Simulation summary

- Al5P4Sb (space group Cm), neutral Al vacancy (site 3 of 5), 50-atom cell: HSE06 computed widest DOS gap near the Fermi level E_F 0.760 eV, computed energy of the lowest unoccupied state relative to the highest occupied state 0.760 eV, net spin magnetic moment per cell 1 μ_B, highest spin moment of any atom 0.139 μ_B
- ordered HfS0.8Se1.2 (space group P-1), sulfur-site chlorine (ClS) (site 2 of 2), 1 in 8: HSE06+D3(BJ) computed widest DOS gap near the Fermi level E_F 1.305 eV, computed energy of the lowest unoccupied state relative to the highest occupied state 0.000 eV [observed: undoped HfS0.8Se1.2 (alloy, CdI2-type layered hexagonal, P-3m1): band gap 1.54 eV (300 K, optical absorption)]